Computed values

| compound | symmetry | system | theory | remark | result | expt. |
|---|---|---|---|---|---|---|
| C15 ZrMo2 | Fd-3m | - | optB86b-vdW | - | density of electronic states g(E) within roughly 0.2 eV on either side of the Fermi level 0.562 states/eV per atom | - |
| GeO2 | P42/nmc | - | optB86b-vdW | - | calculated minimum direct energy gap 2.165 eV | GeO2 (rutile, P42/mnm): band gap 4.68 eV (10 K, optical absorption) |
| Ti3Hf2C2N3 | Imm2 | -1% biaxial strain parallel to (001) | DFT-LDA | - | density of electronic states g(E) within roughly 0.2 eV on either side of the Fermi level 0.349 states/eV per atom | - |
| Li2BiNbO6 | R-3 | - | MACE-MPA-0+D3(BJ) (machine-learned potential) | - | G_H 69.18 GPa; VRH-averaged elastic modulus E 175.6 GPa; single-crystal elastic constant C11 219.3 GPa; single-crystal elastic constant C12 69.94 GPa; single-crystal elastic constant C13 91.08 GPa; single-crystal elastic constant C33 196.7 GPa | - |
| Sn3S4Se2 | Cm | - | DFT-LDA | doubtful | effective mass of electrons 0.31 m_e | - |
| TiReS3Se | P3m1 | - | DFT-LDA | - | density of electronic states g(E) within roughly 0.2 eV on either side of the Fermi level 0.651 states/eV per atom | - |
| Cs2AgInCl6 double perovskite | - | - | HSE | - | calculated VBM–CBM gap 2.42 eV | - |
| TiPdAgGa | F-43m | - | PET-MAD-S 1.6 (machine-learned potential) | without LO-TO splitting | highest-frequency Γ mode without LO–TO splitting 225 cm^-1 | - |